crystal	symmetry	system	method	remark	result	measured
HgZn2Te3	P63mc	-	PBE	-	m$_h$* (harmonic average over directions) 0.112 m0	-
HfMn	P-6m2	-	MACE-MPA-0 (machine-learned potential)	not the ground state; doubtful: it relaxed to a cell whose proportions differ from the given one's by over 8%	cell volume per atom 16.5 Å³/atom	-
orthorhombic Cd$_3$Hg$_3$Zn$_2$Se$_8$	Cmm2	+0.8% biaxial strain in the (001) plane	HSE06	-	calculated energy band gap 1.05 eV	-
Au3In5Sn3Sb	Amm2	+0.75% biaxial strain in the (001) plane	MACE-MPA-0 (machine-learned potential)	-	cell volume per atom 27.3 Å³/atom	-
Ta2TiVC4	Pmmm	+1.6% biaxial strain in the (010) plane	PBEsol	-	a-axis lattice constant 3.124 Å; cell parameter along the b axis 4.322 Å; cell parameter along the c axis 6.252 Å; density 10.01 g/cm^3; average nearest-neighbor distance 2.161 Å; shortest C–neighbor distance in the first coordination shell 2.161 Å	-
CdNi2Cl6	-	sheet	PBE	-	calculated energy band gap 1.32 eV	-
cubic CaCu$_3$Os$_4$O$_{12}$	Im$\bar{3}$	-	MACE-MPA-0 (machine-learned potential)	-	shear modulus (VRH average) 54.23 GPa; VRH-averaged elastic modulus E 150.2 GPa; elastic stiffness constant C$_{11}$ 352.7 GPa; elastic stiffness constant C$_{12}$ 151.2 GPa; elastic stiffness constant C$_{44}$ 34.88 GPa; Hill-averaged Poisson ratio 0.385	-
orthorhombic TaNbSiGe	Pmm2	at 6 GPa	CHGNet 0.3.0 (machine-learned potential)	doubtful: it relaxed to a cell whose proportions differ from the given one's by over 8%	cell volume per atom 16.2 Å³/atom	-
trigonal Mg$_2$Cd$_4$S$_3$Se$_3$	P3m1	at 4 GPa	r2SCAN	-	cell volume per atom 24.6 Å³/atom	-
Zr2Si3C3Sn2	R3m	-	PBEsol	-	electronic DOS in a window of about ±0.2 eV centered on the Fermi energy 0.286 states/eV per atom	-
LiScO2	P63/mmc	-	MACE-MPA-0 (machine-learned potential)	-	formation energy per atom -2.98 eV per atom	-
CsCl-type PdAl	-	+1% biaxial strain in the (110) plane	MACE-MPA-0 (machine-learned potential)	-	strain energy E$_s$ 2.032 meV/atom; average in-plane stress (tensile positive) 2.215 GPa	-
tetragonal BaCdBiF	P4/nmm	-	LDA	doubtful: the gap is so narrow that the bands may be crossed or inverted	calculated energy band gap 0.08 eV	-
ScTaO4	P-4m2	-	PW91	doubtful	electron effective mass 0.69 m0	-
antifluorite dilithium oxide	-	-	PBE	-	bulk modulus 76 GPa	bulk modulus = 75 GPa (antifluorite (alpha), powder XRD under pressure)
CuAu-ordered Ga2AsSb	P-4m2	-2.4% biaxial strain in the (001) plane	r2SCAN	-	strain energy E$_s$ 10.31 meV/atom; average in-plane stress (tensile positive) -2.765 GPa	-
tetragonal Sn$_3$PbSe$_2$Te$_2$	I4/mmm	-3% biaxial strain in the (001) plane	optB88-vdW	-	strain energy E$_s$ 25.00 meV/atom; average in-plane stress (tensile positive) -4.606 GPa	-
W2AlNi	Pmm2	at 8 GPa	PBE+rVV10L	-	calculated energy band gap 0.00 eV	-
MoSSe	P63mc	-	r2SCAN	-	calculated energy band gap 0.78 eV	MoSSe (P3m1): optical gap = 1.68 eV (film, 1 layer, photoluminescence)
hexagonal hafnium(III) nitride	P6$_3$mc	-	PBEsol	-	density 11.00 g/cm^3; average nearest-neighbor distance 2.109 Å; a-axis lattice constant 3.467 Å; cell parameter along the c axis 5.586 Å; minimum distance from Hf to any other atom 2.109 Å	HfN (Fm-3m): density = 13.8 g/cm³
orthorhombic Ga$_3$AlSb$_4$	Amm2	-	SevenNet-l3i5 (machine-learned potential)	-	cell volume per atom 29.7 Å³/atom	-
trigonal Sn$_3$STe$_2$	P3m1	P3m1 order with 33% unlike pairs	r2SCAN	doubtful: it includes the strain energy of another functional's geometry	E − E(P$\bar{3}$m1 order, 33% unlike pairs) -0.018 meV/atom	-
Hf2TiO6	P-3m1	-	r2SCAN	-	formation energy per atom -3.58 eV per atom	-
NbReS4	P-6m2	-	LDA	-	magnetic moment per atom 0.00 Bohr magnetons per atom	-
hexagonal Ag$_6$FeO$_4$	P6$_3$mc	-	r2SCAN	-	calculated E$_{CBM}$ − E$_{VBM}$ over the mesh k-points only (may exceed the true E$_g$, taken as 0 if below 0.1 eV) 0.00 eV	-
tetragonal CdSbGaS$_4$	I$\bar{4}$	-	PBE	-	m$_h$* (harmonic average over directions) 0.805 m0	-
rhombohedral Y$_4$AgHg$_2$In	R$\bar{3}$m	-	r2SCAN	-	electronic DOS in a window of about ±0.2 eV centered on the Fermi energy 0.747 states/eV per atom	-
triclinic Ag$_2$VO$_2$F	P$\bar{1}$	-	PBE+U	-	formation energy per atom -1.56 eV per atom	-
FeIr	R-3m	-	r2SCAN	-	max. atomic spin moment m$_s$ 2.947 Bohr magnetons	-
rhombohedral CdCuO$_2$	R3m	+1% uniaxial strain along [0001], other dimensions held	LDA	-	magnetic moment per atom 0.00 Bohr magnetons per atom	-
cubic elemental tantalum	Im$\bar{3}$m	-	LDA	-	electronic DOS in a window of about ±0.2 eV centered on the Fermi energy 1.289 states/eV per atom; ⟨v$_F$⟩ 6.310 10⁵ m/s	-
rhombohedral indium gallium zinc oxide	R3m	-1% biaxial strain in the (0001) plane	MACE-MPA-0 (machine-learned potential)	-	strain energy E$_s$ 1.885 meV/atom; average in-plane stress (tensile positive) -2.513 GPa	-